{"compound": "hexagonal Mo3 S8 Zr1", "space_group": "P-6m2, no. 187", "method": "r2SCAN+rVV10", "remark": "doubtful: it includes the strain energy of another functional's geometry", "ΔE_f [eV/atom]": -1.1}
{"compound": "tetragonal Al1 O6 Sr2 Ta1", "space_group": "P4/mmm, no. 123", "system": "under biaxial strain of +1.5% in the (110) plane, other dimensions fixed", "method": "r²SCAN", "calculated energy gap [eV]": 1.5}
{"compound": "orthorhombic KNbO3", "system": "+1% uniaxial strain parallel to [100]", "method": "GGA-PBE", "maximum first-shell O–neighbour separation r_max [angstrom]": 2.023, "average strain perpendicular to the loading direction [%]": -0.410}
{"compound": "BaSnO2S", "space_group": "P4/mmm", "method": "PBE+D3", "remark": "doubtful", "near-Fermi-level density of states (DOS, window half-width ≈ 0.2 eV) [states/eV per atom]": 0.095}
{"compound": "tetragonal K1 La1 O6 Zr2", "space_group": "P4/mmm, no. 123", "method": "r²SCAN", "density [g/cc]": 5.373, "mean nearest-neighbour (NN) spacing [angstrom]": 2.225, "unit-cell parameter a [angstrom]": 4.115, "lattice parameter c [angstrom]": 8.332, "⟨d⟩ from the Zr site to its 6 NNs [angstrom]": 2.080}
{"compound": "monoclinic As1 S1 Se2 Tl3", "space_group": "Cm, no. 8", "system": "-0.8% uniaxial strain parallel to [001]", "method": "GGA-PBE", "volume [Å³ per atom]": 31}
{"compound": "tetragonal C2 Mo1 Si1", "space_group": "P-4m2, no. 115", "method": "SevenNet-l3i5 (machine-learned potential)", "remark": "doubtful: it relaxed to a cell whose proportions differ from the given one's by over 8%", "ΔE_f [eV/atom]": 0.3}
{"compound": "wurtzite BeO", "system": "+3.38% [0001]/[11-20] shear strain", "method": "HSE", "calculated energy gap [eV]": 9.4, "observed": "unstrained BeO (wurtzite, P63mc): band gap 10.6 eV"}
{"compound": "half-Heusler TiCoSb", "system": "pressurized to 6 GPa", "method": "B3LYP", "calculated energy gap [eV]": 2.0}
{"compound": "BaCaTi2O6", "space_group": "Fm-3m", "method": "GGA-PBE", "calculated energy gap [eV]": 1.8}
{"compound": "As4Se3S3", "system": "sheet", "method": "GGA-PBEsol", "remark": "doubtful: it relaxed to a cell whose proportions differ from the given one's by over 8%", "electron affinity (EA) [eV]": 3.7}
{"compound": "Cu2HfVO4", "space_group": "P4/mmm", "method": "PET-OMat-S (machine-learned potential)", "G_Hill [GPa]": 39.94, "Young's modulus (Voigt–Reuss–Hill average) [GPa]": 111.9, "second-order elastic constant C11 [GPa]": 302.0, "second-order elastic constant C12 [GPa]": 118.3, "second-order elastic constant C13 [GPa]": 132.5, "second-order elastic constant C33 [GPa]": 320.8}